Simulation summary

crystal & symmetry & system & expt. & method & V/N [Å^3/atom] \\
\hline
rubidium hexafluorotitanate & Fm3̄m, No. 225 & - & - & HSE06 hybrid DFT & 18.4 \\
Y2ZnIn & P4/mmm & - & - & GGA-PBEsol & 23.6 \\
CdPb3Se3Te & R3m & - & - & GGA-PBEsol & 30.8 \\
ordered Sn₀.₅Ge₂.₅C & Cmm2, No. 35 & under 4 GPa pressure & - & PET-OMat-S (machine-learned potential) & 17.8 \\
Nb₅Pd & Cmmm, No. 65 & - & - & HSE03 & 17.3 \\
CaPb₂Te₃ & Immm, No. 71 & - & - & PET-OMAD-S (machine-learned potential) & 32.9 \\
TiMoPt₂Al₄ & Pmmm, No. 47 & - & - & GGA-PBEsol & 14.8 \\
ReRh2 & Cmcm & at 2.5 GPa & - & r2SCAN meta-GGA & 13.8 \\
Ti₂TaB₆ & P6/mmm, No. 191 & - & - & DFT-LDA & 8.4 \\
Cu2SnS3 & Imm2 & +1% biaxial strain in the (001) plane & unstrained Cu2SnS3 (Cc): volume 20.06 Å³/atom (293 K, diffraction) & HISS & 20.3 \\
Ba₄SiGeS₄Se₄ & Pm, No. 6 & uniaxial [010] strain of +0.75% & - & r2SCAN meta-GGA & 29.5 \\
MgCd₃SeTe₃ & Amm2, No. 38 & - & - & BEEF-vdW & 34.9 \\